Compound; Symmetry; System; Theory; Result; lab value
AuScO₂; P4mm; -; PBE+D3(BJ); "D(E) averaged from about 0.2 eV below to about 0.2 eV above E_F 0.378 states/eV per atom; Fermi velocity averaged over the Fermi surface 2.189 10⁵ m/s"; -
MnSi; F4̄3m; -; r²SCAN; "D(E) averaged from about 0.2 eV below to about 0.2 eV above E_F 0.470 states/eV per atom; Fermi velocity averaged over the Fermi surface 5.773 10⁵ m/s; spin polarization near E_F -5.68 %; max. atomic spin moment m_s 3.181 μ_B"; MnSi (cubic B20, P213): ordered moment 0.4 μB (for Mn, helimagnetic ordered state)
CuPt-ordered Ga₂AsSb; -; -; PBEsol; D(E) averaged from about 0.2 eV below to about 0.2 eV above E_F 0.035 states/eV per atom; -
Ga₂NAs; R3m; +2.25% shear deformation between [112̄0] and [0001]; PBEsol; "D(E) averaged from about 0.2 eV below to about 0.2 eV above E_F 0.141 states/eV per atom; elastic strain energy 1.064 meV per atom; shear stress 0.888 GPa"; -
Ti₂V₂Si₃Pd; Pm; -1% strain applied along the [001] axis; PBE; "D(E) averaged from about 0.2 eV below to about 0.2 eV above E_F 0.771 states/eV per atom; elastic strain energy 0.599 meV per atom; σ (uniaxial, tension positive) -1.239 GPa"; -
Ni₆MgAlC₂; P4/mmm; -; LAK; D(E) averaged from about 0.2 eV below to about 0.2 eV above E_F 0.535 states/eV per atom; -
TaNbC₂; P6̄m2; -; optB88-vdW; "D(E) averaged from about 0.2 eV below to about 0.2 eV above E_F 0.444 states/eV per atom; Fermi velocity averaged over the Fermi surface 5.934 10⁵ m/s"; -
Co2FeAl; Fm-3m; -; PBEsol; "D(E) averaged from about 0.2 eV below to about 0.2 eV above E_F 0.275 states/eV per atom; Fermi velocity averaged over the Fermi surface 6.083 10⁵ m/s; spin polarization near E_F 56.58 %; max. atomic spin moment m_s 2.693 μ_B"; CoFe0.5Al0.5 (Pm-3m): ordered moment 2.68 μB (film, 10 nm, for Fe, 300 K, XMCD sum rules)
B2 LuAu; Pm-3m; -; PBE; "D(E) averaged from about 0.2 eV below to about 0.2 eV above E_F 0.492 states/eV per atom; Fermi velocity averaged over the Fermi surface 7.160 10⁵ m/s"; -
CoAgAl₂; P4/mmm; -; LDA; "D(E) averaged from about 0.2 eV below to about 0.2 eV above E_F 0.480 states/eV per atom; Fermi velocity averaged over the Fermi surface 4.516 10⁵ m/s; spin polarization near E_F -2.89 %; max. atomic spin moment m_s 0.313 μ_B"; -
Pt₆Ge₂Si; P6̄; -; PBE; D(E) averaged from about 0.2 eV below to about 0.2 eV above E_F 0.211 states/eV per atom; -
PdReSe₄; P3m1; at 0.5 gigapascals; rev-vdW-DF2; "D(E) averaged from about 0.2 eV below to about 0.2 eV above E_F 0.670 states/eV per atom; spin polarization near E_F 61.62 %; max. atomic spin moment m_s 0.810 μ_B"; -
VTiO3; Pm-3m; at 4 GPa; PBE; "D(E) averaged from about 0.2 eV below to about 0.2 eV above E_F 0.695 states/eV per atom; spin polarization near E_F 97.82 %; max. atomic spin moment m_s 2.600 μ_B"; -
CoNi3Ge2Si2; Pm; -; PBE; D(E) averaged from about 0.2 eV below to about 0.2 eV above E_F 0.326 states/eV per atom; -
ZrSnSe₄; P4̄m2; -; PBE; D(E) averaged from about 0.2 eV below to about 0.2 eV above E_F 0.206 states/eV per atom; -
delta-AuSn; -; uniaxial strain ∥ [112̄0]: +2%, transverse dimensions constant; r²SCAN; "D(E) averaged from about 0.2 eV below to about 0.2 eV above E_F 0.316 states/eV per atom; Fermi velocity averaged over the Fermi surface 11.79 10⁵ m/s; elastic strain energy 2.829 meV per atom; σ (uniaxial, tension positive) 2.023 GPa"; -